DFT results

DFT-LDA run on CaAl₂Si₂ in P3̄m1, at the lattice parameters of SrAl₂Si₂ finished: mean density of states in a window of roughly ±0.2 eV centred on EF = 0.128 states/eV per atom
GGA-PBE run on D022 titanium trialuminide finished: mean density of states in a window of roughly ±0.2 eV centred on EF = 0.446 states/eV per atom, avg. Fermi velocity vF = 4.551 10⁵ m/s
vdW-DF-cx run on rock-salt zirconium nitride finished: mean density of states in a window of roughly ±0.2 eV centred on EF = 0.327 states/eV per atom, avg. Fermi velocity vF = 10.35 10⁵ m/s, Drude ħω_p (rms average over x, y and z) = 8.916 eV, orientation-averaged ρλ product = 6.536 10⁻¹⁶ Ω m²; vs experiment: ZrN (Fm-3m): plasma energy 7.66 eV (film, 295 K, Drude-Lorentz fit to published optical spectra)
r²SCAN run on rubidium in I4/mmm finished: mean density of states in a window of roughly ±0.2 eV centred on EF = 0.819 states/eV per atom, avg. Fermi velocity vF = 8.243 10⁵ m/s, ΔE vs. BCC = 0.03 meV per atom
LAK run on antifluorite magnesium stannide in Fm3̄m, pressure: 0.5 GPa finished: mean density of states in a window of roughly ±0.2 eV centred on EF = 0.059 states/eV per atom
r²SCAN run on NiCuAl3 in P3m1 finished: mean density of states in a window of roughly ±0.2 eV centred on EF = 0.188 states/eV per atom, Hill-averaged shear modulus GH = 93.16 GPa, Young's modulus E in the Hill approximation = 226.4 GPa, C11 = 248.0 GPa, C12 = 79.52 GPa, C13 = 58.75 GPa
DFT-LDA run on HfTaC in P3m1 finished: mean density of states in a window of roughly ±0.2 eV centred on EF = 0.924 states/eV per atom, avg. Fermi velocity vF = 3.055 10⁵ m/s
revPBE run on CaCuSe₂ in P4/mmm (remark: doubtful) finished: mean density of states in a window of roughly ±0.2 eV centred on EF = 0.307 states/eV per atom